According to hybrid DFT (HSE06), Pb₄CdS₄Se [R3m] (+2.25% uniaxial strain along [11-20]) has a calculated smallest valence-to-conduction band gap at the same k-point of 1.023 eV.

According to TASK, Cd₂K₂STeSe [Cm] (+1.5% biaxial strain in the (001) plane) has a calculated smallest valence-to-conduction band gap at the same k-point of 2.862 eV.

At the HSE06+D3 level, Be₂F₃I [Cm] (+1.5% uniaxial strain along [010]) shows a calculated smallest valence-to-conduction band gap at the same k-point of 6.053 eV, a ΔE vs. the undeformed cell of 1.298 meV per atom and a uniaxial tensile stress (negative in compression) of 1.527 GPa.

At the MVS level, InCs₂Br₄Cl [I4mm] shows a calculated smallest valence-to-conduction band gap at the same k-point of 3.751 eV.

At the hybrid DFT (HSE06) level, β-V₂Mg₂O₇ (-0.5% uniaxial strain along [010]) shows a calculated smallest valence-to-conduction band gap at the same k-point of 4.566 eV, an orientationally averaged effective hole mass (harmonic average) of 2.834 m₀, a ΔE vs. the undeformed cell of 0.157 meV per atom and a uniaxial tensile stress (negative in compression) of -0.367 GPa.

At the hybrid DFT (HSE06) level, Zn₃MgS₃Te [P3m1] shows a calculated smallest valence-to-conduction band gap at the same k-point of 1.331 eV and an orientationally averaged effective hole mass (harmonic average) of 0.326 m₀.

According to DFT-LDA, Te₂I [C2/m] (+4.5% shear strain between [001] and [010]) has a calculated smallest valence-to-conduction band gap at the same k-point of 0.633 eV.

According to GW (G0W0 from r2SCAN), ScGe2SbTe5 [P3m1] (-2% biaxial strain in the (0001) plane) has a calculated smallest valence-to-conduction band gap at the same k-point of 0.540 eV.

At the r2SCAN+D3(BJ) level, C₅₁H₃₃Cl₃O₄S₄ [P1] (at 2 GPa) (remark: doubtful: the cell isn't fully relaxed) shows a calculated smallest valence-to-conduction band gap at the same k-point of 2.690 eV.

According to optB88-vdW, ZrK₂Cs₂Se₄ [C222] has a calculated smallest valence-to-conduction band gap at the same k-point of 2.363 eV.

At the HSE06@PBE level, SnZrSe₂S₂ [P4̄] (+2.4% biaxial strain in the (110) plane) shows a calculated smallest valence-to-conduction band gap at the same k-point of 1.992 eV.

According to DFT (PBEsol), SrGeSb₂O₈ [C2/m] has a calculated smallest valence-to-conduction band gap at the same k-point of 1.717 eV.

According to DD-RSH-CAM, C₄H₁₀Cl₂N₆O₄Zn [P2₁/c] (at 8 GPa) has a calculated smallest valence-to-conduction band gap at the same k-point of 8.208 eV.

At the r2SCAN+D3(BJ) level, gamma-nitrogen (N) shows a calculated smallest valence-to-conduction band gap at the same k-point of 7.822 eV. As measured, N2 (Pa-3) has an optical gap of 8.5 eV (film, 6 K, VUV absorption).

According to hybrid DFT (HSE06), B₃P₂As [P3m1] has a calculated smallest valence-to-conduction band gap at the same k-point of 3.530 eV and an orientationally averaged effective hole mass (harmonic average) of 0.260 m₀.

At the TPSSh level, lithium niobate-type ZnGeO₃ (at 3 GPa) shows a calculated smallest valence-to-conduction band gap at the same k-point of 3.110 eV.